First-principles data

## Hf₄VC₅ (space group R3̄m, No. 166), Vac_Hf× (site 2 of 2), supercell size: 30 atoms
r2SCAN+SOC results
D(E) averaged from about 0.4 eV below to about 0.4 eV above EF: 0.248 states/eV per atom

## Rb₂CaMgSb₂ (space group P4̄m2, No. 115), V_Ca×, supercell size: 24 atoms
r2SCAN meta-GGA results
total magnetic moment per cell: 2 μ_B
maximum site-projected spin moment: 0.278 μ_B

## Zr5Ga3, (101) film, about 7 Å thick, with Al for the outermost Ga
r2SCAN meta-GGA results
E_vac − EF: 3.8 eV

## Ta₂NbMoCo₁₂ (space group C2, No. 5), V_Ta×, 32-atom cell, chemical potentials of the pure elements
DFT-LDA results
remark: doubtful: it includes the strain energy of another functional's geometry
defect formation enthalpy ΔHf: 5.8 eV

## URu₂Si₂ (space group I4/mmm, No. 139)
DFT-LDA results
remark: not the ground state
net magnetization: 0.3 Bohr magnetons per atom

## CsKTe (space group P4/nmm, No. 129)
SOGGA11 results
remark: doubtful: it relaxed to a cell whose proportions differ from the given one's by over 8%
volume: 58 Å³/atom

## MoPAs(110) (space group C2/m, No. 12), slab thickness = 5.9 Å
HSE06 hybrid DFT results
E_vac − EF: 4.8 eV

## L12 ScAl3 (space group Pm-3m), neutral Sc vacancy, 32-atom cell
GGA-PBEsol results
D(E) averaged from about 0.4 eV below to about 0.4 eV above EF: 0.350 states/eV per atom

## Zn2GaPN4 (space group I-4), (100) surface, 11.1 Å film
r2SCAN meta-GGA results
CBM depth below vacuum: 5.3 eV

## YRu₄P₂(001) (space group P4₂/mnm, No. 136), slab thickness = 9.4 Å
GGA-PBEsol results
calculated band gap: 0.0 eV

## MgZrNi₂Bi₂ (space group I4̄2d, No. 122)
PET-OMat-S (machine-learned potential) results
lowest Γ-point phonon frequency excluding acoustic modes (imaginary reported as negative): 70.84 1/cm

## HgZn₃Te₄(010) (space group Cm, No. 8), slab thickness = 10.9 Å
BEEF-vdW results
VBM depth below vacuum: 5.3 eV

## LaCuZnGa₂(100) (space group I4̄m2, No. 119), slab thickness = 8.5 Å
GGA-PBEsol results
E_vac − EF: 3.7 eV

## V₂Se₃(010) (space group Cm, No. 8), slab thickness = 15.5 Å
GGA-PBEsol results
average nearest-neighbor distance: 2.416 Å
film thickness (nucleus to nucleus): 14.31 Å
minimum atomic pair distance r_min: 2.343 Å

## Rb₂NaTlF₆ (space group Fm3̄m, No. 225), V_Tl×, 40-atom cell, chemical potentials of the pure elements
GGA-PBEsol results
remark: doubtful: the cell's symmetry or starting geometry may have kept it from a lower structure
defect formation enthalpy ΔHf: 10.4 eV

## CoCuAl₂(110) (space group Fm3̄m, No. 225), slab thickness = 6.1 Å
r2SCAN meta-GGA results
average nearest-neighbor distance: 2.455 Å
film thickness (nucleus to nucleus): 4.250 Å
minimum atomic pair distance r_min: 2.397 Å

## Pd₄Ag (space group C2/m, No. 12), Cu_Pd (next to 4 Ag and 8 Pd), 1 out of 28
HSE06 hybrid DFT results
remark: doubtful: it includes the strain energy of another functional's geometry
substitutional energy: -0.3 eV

## K2NaIrH6 (space group Fm-3m), (110) surface, 8.5 Å film
HISS results
VBM depth below vacuum: 5.5 eV

## AgNCO (space group R3̄, No. 148)
rMS-RPBEl results
calculated largest energy gap near the Fermi level: 3.109 eV
calculated HOMO-LUMO gap: 3.109 eV

## Y5Ge2O12 (space group C2/m), Se substituting for O (site 3 of 4), 1 in 24
DFT-LDA results
remark: doubtful: it includes the strain energy of another functional's geometry
substitutional energy: 3.0 eV

## CdZnSSe (space group P3m1, No. 156)
TASK results
calculated largest energy gap near the Fermi level: 2.166 eV
calculated HOMO-LUMO gap: 2.166 eV
observed: Cd0.5Zn0.5S0.5Se0.5 (wurtzite, P63mc): band gap = 2.43 eV (film, 300 K, optical transmission)

## SrRuCuO5 (space group C2/c), neutral Cu vacancy, 32-atom cell
r2SCAN meta-GGA results
D(E) averaged from about 0.4 eV below to about 0.4 eV above EF: 0.591 states/eV per atom

## Sc2GeN (space group P63/mmc)
GGA-PBEsol results
elastic stiffness constant C33: 256.6 GPa
elastic stiffness constant C44: 94.42 GPa
Poisson's ratio from the Hill-averaged bulk and shear moduli: 0.220
longitudinal wave speed cL in a polycrystal: 7.158 km s⁻¹
transverse sound velocity vt of the polycrystalline aggregate: 4.291 km s⁻¹
Debye temperature from elastic wave velocities: 573.3 K

## TiV₂(110) (space group I4/mmm, No. 139), slab thickness = 8.6 Å
BEEF-vdW results
E_vac − EF: 4.7 eV

## CeCu2Si2, (100) film, about 8 Å thick
PBEsol+SOC results
E_vac − EF: 4.0 eV

## Cs₂Cd₂SPo₂(010) (space group C2/m, No. 12), slab thickness = 7.1 Å
HSE06 hybrid DFT results
VBM depth below vacuum: 4.8 eV

## Zr₃Nb₂N₅(110) (space group C2/m, No. 12), slab thickness = 12.0 Å
r2SCAN meta-GGA results
D(E) averaged from about 0.2 eV below to about 0.2 eV above EF: 0.324 states/eV per atom

## Mg5PdIn (space group P4/mmm), Hg substituting for In, 1 in 4
OFR2 results
D(E) averaged from about 0.4 eV below to about 0.4 eV above EF: 0.365 states/eV per atom

## SrBiO2Cl (space group P21/m), neutral Cl vacancy, 30-atom cell
HSE06 hybrid DFT results
calculated largest energy gap near the Fermi level: 3.237 eV
calculated HOMO-LUMO gap: 0.620 eV
total magnetic moment per cell: 1 μ_B
maximum site-projected spin moment: 0.029 μ_B
observed: undoped SrBiO2Cl (Cmcm): band gap = 3.5 eV (powder)

## hexagonal perovskite Ba₅Nb₄O₁₅, Ni_Nb (3-fold site), 1 out of 4
WC results
total magnetic moment per cell: 1 μ_B
maximum site-projected spin moment: 0.312 μ_B

## CuBC₄N₄ (space group P4̄3m, No. 215)
SCAN+rVV10 results
calculated largest energy gap near the Fermi level: 3.474 eV
calculated HOMO-LUMO gap: 3.474 eV

## K2UO4 (space group I4/mmm), Np substituting for U, 1 in 5
GGA-PBEsol results
lattice parameter a: 4.312 Å
lattice parameter c: 13.16 Å
mean distance between the dopant and its 6 nearest neighbours: 2.067 Å
ΔV/V (per-atom volumes): -0.392 %